DFT results

Crystal & Space group & Case & Theory & Remark & Result & experiment \\
\hline
cubic SrSnO3 & Pm-3m & - & PBE0@PBE & - & calculated band-gap energy 3.86 eV & SrSnO3 (Pnma): band gap = 4.1 eV \\
MoMnP₂ & P-3m1 & - & PET-OMat-S (machine-learned potential) & - & bulk elastic modulus 165 GPa & - \\
InGaAsSb & Cm & +2% equibiaxial strain in (010) & PBE & - & E(ε) − E(0) 6.899 meV atom⁻¹; average in-plane normal stress (+ tensile, − compressive) 1.859 GPa & - \\
zincblende gallium mononitride & - & 2 GPa & PBEsol & - & cell length a 4.481 Å; density ρ 6.181 g/cm3; mean distance to the closest neighbouring atom 1.940 Å; shortest center-to-vertex distance in the Ga coordination polyhedron 1.940 Å; longest Ga–X distance (X = first-shell neighbor) 1.940 Å; volume strain ε_V -1.024 % & GaN (F-43m) at ambient pressure: a = 4.49 Å; GaN (zincblende, F-43m) at ambient pressure: density = 6.095 g/cm³ \\
orthorhombic TiPd martensite & - & uniaxial strain ∥ [010]: +3% & PBE & - & lowest optical-branch frequency at the BZ center (negative for an imaginary mode) 76.17 1/cm & - \\
WHfS₄ & R3m & in the WMoS₄ lattice & vdW-DF & - & electronic density of states near the Fermi level (within about 0.2 eV) 0.126 states/eV per atom & - \\
VHf3S4Se4 & P-3m1 & - & PBE+D3(BJ) & - & V/N 21.7 A^3/atom & - \\
MnFeNi₆ & P4/mmm & -1.2% equibiaxial strain in (001) & PBEsol & - & V/N 10.6 A^3/atom & - \\
rocksalt hafnium(IV) carbide & - & - & PBE & - & density ρ 12.61 g/cm3; mean distance to the closest neighbouring atom 2.323 Å; cell length a 4.647 Å; mean distance between the hafnium site and the 6 closest atoms 2.323 Å & density = 12.7 g/cm³ (face-centred cubic, theoretical density), a = 4.64 Å \\
TiSn₂SSe₅ & P3m1 & - & r²SCAN+D3(BJ) & - & calculated E_g^dir 0.467 eV & - \\
PtNiGe₂ & Pmc2₁ & +2.4% equibiaxial strain in (001) & SCAN & - & calculated band-gap energy 0.00 eV & - \\
VMoS₄ & P2₁/c & 5 GPa & MACE-MPA-0 (machine-learned potential) & - & V/N 15.7 A^3/atom & - \\
TaW₂Mo₃N₆ & P3m1 & +1.5% equibiaxial strain in (11-20) & PBEsol & - & calculated band-gap energy 0.00 eV & - \\
HfTiCl₈ & P2 & uniaxial [001] strain of +3%, laterally clamped & PBE+D3(BJ) & without LO-TO splitting & highest phonon wavenumber at q = 0 (without LO–TO splitting) 440 1/cm & - \\
CdZn₂S₃ & R3 & -2% equibiaxial strain in (0001) & PBE & - & V/N 21.5 A^3/atom & - \\
HfZrN & Cmmm & 8 GPa & PBEsol & - & V/N 14.8 A^3/atom & - \\
Cd₂SnZnO₄ & Amm2 & 2 GPa & PBE+D3(BJ) & doubtful & cell length a 4.333 Å; b 7.006 Å; length of lattice vector c 7.146 Å; longest O–X distance (X = first-shell neighbor) 2.316 Å; volume strain ε_V -2.236 % & - \\
CrAsSe4 & - & sheet, +3% biaxial strain in its plane & PBEsol & - & net magnetic moment μ 0.34 μB/atom & - \\
InGa₂AlAs₄ & P-4m2 & uniaxial strain ∥ [100]: -1.2% & PET-OMAD-S+D3(BJ) (machine-learned potential) & - & V/N 23.2 A^3/atom & - \\
Nb2W2S7Se & Pm & - & LDA & doubtful: it includes the strain energy of another functional's geometry & formation energy per atom -1.15 eV/atom & - \\
ReTaAs₃ & Cm & - & PBEsol & - & shortest center-to-vertex distance in the Ta coordination polyhedron 2.535 Å; longest Ta–X distance (X = first-shell neighbor) 3.279 Å & - \\
Ba₂ZrPbO₆ & Fm-3m & 5 GPa & PBE & doubtful & static dielectric constant ε_0 42.2 & - \\
LuCrGe2 & Cmcm & - & PBEsol & - & density ρ 8.406 g/cm3; mean distance to the closest neighbouring atom 2.470 Å; cell length a 4.128 Å; b 15.51 Å; length of lattice vector c 4.594 Å; mean distance between the lutetium site and the 15 closest atoms 3.262 Å & - \\
Ge₆SeTe₅ & Cm & - & PET-OMat-S (machine-learned potential) & - & formation energy per atom -0.12 eV/atom & - \\
SnHf₂N₄ & Imma & - & LDA & - & hole conductivity effective mass (directional harmonic mean) 0.552 m0 & - \\
NbMo₃N₄ & P-6m2 & +2% equibiaxial strain in (10-10) & r2SCAN & - & electronic density of states near the Fermi level (within about 0.2 eV) 0.344 states/eV per atom; E(ε) − E(0) 18.14 meV atom⁻¹; average in-plane normal stress (+ tensile, − compressive) 14.03 GPa & - \\
alpha-zirconium chloronitride & Pmmn & - & MACE-MPA-0+D3(BJ) (machine-learned potential) & - & isotropic shear modulus μ (Hill approximation) 24.74 GPa; Young's modulus (Voigt–Reuss–Hill average) 60.16 GPa; isotropic Poisson ratio (VRH) 0.216 & - \\
SiGe & P6₃/mmc & - & PBE+D2 & doubtful: it includes the strain energy of another functional's geometry & E − E(Cm) 290.6 meV atom⁻¹ & - \\
Co2BeGa & Fm-3m & on the lattice of Co2MnGa & MS2 & - & mean magnitude of the group velocity on the Fermi surface 5.797 10⁵ m/s; maximum atom-resolved spin moment 0.000 μ_B & - \\
Sr₅Re₅Si₆ & Cm & - & r2SCAN & - & electronic density of states near the Fermi level (within about 0.4 eV) 0.540 states/eV per atom & - \\
Al₄P₃As & R-3m & - & GFN1-xTB (tight binding) & without LO-TO splitting & highest phonon wavenumber at q = 0 (without LO–TO splitting) 274 1/cm & - \\
AuI & P42/ncm & +4.5% biaxial strain in the (001) plane & LDA & - & V/N 30.9 A^3/atom & unstrained AuI (P42/ncm): volume = 32.48 Å³/atom (diffraction) \\